First-principles data

- Pd$_9$CuIn$_2$ (space group P4/mmm, tetragonal): DFT-r2SCAN lattice parameter a 3.973 Å, unit-cell edge length c 11.68 Å
- VSiSb (space group P4/nmm, tetragonal), niobium on the vanadium site, substituted fraction x = 1/8: TPSS electronic density of states near the Fermi level (within about 0.4 eV) 0.286 states/eV per atom
- Pd$_7$Au$_3$ (space group C2/m, monoclinic): optB88-vdW electronic density of states near the Fermi level (within about 0.2 eV) 1.241 states/eV per atom
- Hf$_4$FePt (101) (space group P4/mcc, tetragonal), thickness t = 4.2 Å: r2SCAN+rVV10 WF 3.8 eV
- rutile GeO$_2$ (space group P4$_2$/mnm, tetragonal), beryllium on the germanium site, substituted fraction x = 1/8: DFT (LDA) (remark: doubtful: the moment doesn't fit the electron count, so bands are partly filled on this k-mesh) theoretical largest gap near E$_F$ 2.133 eV, theoretical electronic gap between occupied and empty levels 0.000 eV [experimental value: undoped GeO2 (rutile, P42/mnm): band gap = 4.68 eV (10 K, optical absorption)]
- BaCoRhGe$_2$ (100) (space group I-4m2, tetragonal), thickness t = 8.1 Å: DFT-PBEsol electronic density of states near the Fermi level (within about 0.2 eV) 0.626 states/eV per atom
- Ca$_2$PdCuAl$_4$ (010) (space group Amm2, orthorhombic), thickness t = 6.2 Å: DFT-r2SCAN WF 3.6 eV
- In$_3$AsS$_3$ (010) (space group Cm, monoclinic), thickness t = 10.1 Å: DFT-HSE06 specific surface energy 0.4 J m-2
- Ba$_2$MgAg$_3$Sn$_4$ (space group P-4m2, tetragonal), neutral antisite magnesium on the silver sublattice (5-fold site), 30 atoms per supercell, pure elements as reference: DFT-PBEsol E$_f$ 0.0 eV
- Ag$_2$HgSnSe$_4$ (space group Pmn2$_1$, orthorhombic), molybdenum on the silver site, substituted fraction x = 1/8: DFT-PBEsol (remark: doubtful) substitution energy E$_{sub}$ 1.6 eV
- NiGaAlO$_4$ (space group Imma, orthorhombic), tin on the gallium site, substituted fraction x = 1/4: r2SCAN+rVV10 (remark: not the ground state; doubtful: the moment doesn't fit the electron count, so bands are partly filled on this k-mesh) net spin magnetisation per cell 7.458 μ_B, largest atomic spin magnetic moment 1.651 μ_B
- TiNi$_2$ZnAl$_4$ (space group I4/mmm, tetragonal): DFT (LDA) electronic density of states near the Fermi level (within about 0.4 eV) 0.429 states/eV per atom
- P$_2$Se (space group P2$_1$/m, monoclinic), iodine on the selenium site, substituted fraction x = 1/8: DFT (LDA) theoretical electronic gap between occupied and empty levels 0.000 eV
- Au$_5$Cu (110) (space group P4/mmm, tetragonal), thickness t = 8.1 Å: DFT-r2SCAN average nearest-neighbor distance ⟨d$_{NN}$⟩ 2.749 Å, slab thickness between the outermost nuclei 6.103 Å, closest atom–atom distance 2.612 Å
- La$_3$BiSe$_2$ (space group P-3m1, trigonal), iodine on the selenium site, substituted fraction x = 1/8: WC electronic density of states near the Fermi level (within about 0.4 eV) 0.538 states/eV per atom
- La$_3$Ag$_3$In (space group P-1, triclinic): N12 electronic density of states near the Fermi level (within about 0.4 eV) 1.321 states/eV per atom